rev-vdW-DF2 gives a nanosheet of monoclinic Mo1 S4 Ta1 (space group #12) (1 layer) a cleaving energy of 0.4 J m-2.

r2SCAN gives hexagonal Cs1 Li1 S1 (space group #194) a lattice parameter a of 4.269 Å, a c-axis lattice parameter of 10.58 Å, a density of 3.419 g cm⁻³, a mean NN distance of 2.848 Å and a minimum distance between any two atoms of 2.465 Å.

r2SCAN gives the (11-20) surface plane of rhombohedral Ag2 Al1 Cu2 (space group #160) (8.4 Å film) (remark: doubtful: it includes the strain energy of another functional's geometry) a surface formation energy of 1.1 J m-2.

PBE+D3(BJ) predicts that a nanosheet of rhombohedral dibismuth triselenide (space group #166) (3 layers) has a mean NN distance of 2.901 Å, a distance between the outermost atomic planes of 26.03 Å and an average layer spacing d_avg of 9.510 Å.

r2SCAN gives hexagonal Mo1 N2 Ti1 (space group #174) (remark: doubtful) a density of states within about 0.4 eV of the Fermi energy of 0.201 states/eV per atom.

PBEsol predicts that V_{Sn}⁰ in A15 Zr3Sn (32-atom cell) has a density of states within about 0.4 eV of the Fermi energy of 1.269 states/eV per atom.

PBE predicts that V_{Co}⁰ in monoclinic Co1 F4 Li1 (space group #14) (36-atom cell) (remark: not the ground state) has a theoretical width of the largest electronic gap close to EF of 0.301 eV.

PET-OMat-S (machine-learned potential) gives Ba2SbVO6 (space group Pm) (remark: doubtful: it relaxed to a cell whose proportions differ from the given one's by over 8%) a volume per atom of 18 Å³/atom.

r2SCAN gives orthorhombic Cd1 S3 Zn2 (space group #36) a heat of formation of -0.9 eV per atom.

r2SCAN gives cubic As2 Mg3 P4 (space group #215) a lattice parameter a of 5.866 Å, a density of 2.852 g cm⁻³, a mean NN distance of 2.522 Å and a mean Mg–neighbor distance (4 nearest neighbors) of 2.558 Å.

PBE predicts that the (11-20) surface plane of rhombohedral Br3 Cl3 Cs1 K1 Pt1 (space group #160) (7.5 Å film) has a mean NN distance of 2.638 Å, a slab thickness d between the centres of the outermost atoms of 6.815 Å and a minimum distance between any two atoms of 2.354 Å.

PBEsol gives cubic perovskite barium zirconium oxide a lattice parameter a of 4.180 Å, a density of 6.290 g cm⁻³, a mean NN distance of 2.263 Å and a mean Zr–neighbor distance (6 nearest neighbors) of 2.090 Å. Experiment gives BaZrO3 (Pm-3m) a = 4.18 Å (perovskite) and a density of 6.26 g/cm³ (cubic, theoretical density).

PBEsol predicts that Zn_{Na} (next to 6 Li, 1 Se and 3 Te) in rhombohedral Li2 Na2 Se1 Te1 (space group #160) (7.14% Zn) has a lattice parameter a of 4.688 Å, a c-axis lattice parameter of 23.16 Å, a mean dopant–neighbour distance over the 10 closest atoms of 3.088 Å and a change in average atomic volume of -0.905 %.

PBEsol gives Pb_{In} (site 4 of 4) in trigonal As1 Ga1 In2 P2 (space group #156) (1 in 12) (remark: doubtful) a substitutional energy of 1.4 eV.

r2SCAN predicts that rhombohedral Mg9 S1 Te8 (space group #160) (far pair) has a lattice parameter a of 13.53 Å, a c-axis lattice parameter of 22.00 Å and a shortest S–S distance of 7.316 Å.

PBE0@PBE gives the (010) surface of LiAsSe2 (space group Cc) (5.4 Å film) an electron affinity (EA) of 3.7 eV.

r2SCAN predicts that a neutral Si vacancy in LiSi2N3 (space group Cmc21) (36-atom cell) has an avg. 1NN radial relaxation around the defect (+ outward, − inward) of 0.161 Å and a displacement d_max of the most displaced host atom of 0.268 Å.

PBEsol gives the (11-20) surface plane of hexagonal In1 S2 Ta1 (space group #187) (8.2 Å film) an E_vac − EF of 4.2 eV.

revTPSS predicts that orthorhombic B8 Hf2 Nb1 Ta1 (space group #47) has a density of states within about 0.4 eV of the Fermi energy of 0.229 states/eV per atom.

r2SCAN predicts that the (001) surface of Ru2GaBi (space group P21) (5.1 Å film) has an electron affinity (EA) of 4.1 eV.

MACE-MPA-0 (machine-learned potential) predicts that V_{Ta}⁰ in orthorhombic Si4 Ta1 Ti1 (space group #38) (30-atom cell, from the pure elements) has a formation energy E_f of 2.3 eV.

WC gives orthorhombic Ta1 W2 (space group #69) a theoretical VBM–CBM gap of 0.0 eV.

LDA+SOC gives the (001) surface of rock-salt SnTe (space group Fm-3m) (6.3 Å film) an electron affinity (EA) of 3.7 eV. In the lab, SnTe (Fm-3m) shows an electron affinity of 4.2 eV (8e+20 carriers per cm³, from Al-Al2O3-SnTe junction, tunnelling).

rev-vdW-DF2 gives a nanosheet of orthorhombic germanium(II) selenide (5 layers) an ionization energy of 4.7 eV. In the lab, GeSe (orthorhombic (GeS-type, Pnma)) shows an ionisation energy of 5.47 eV (photoemission).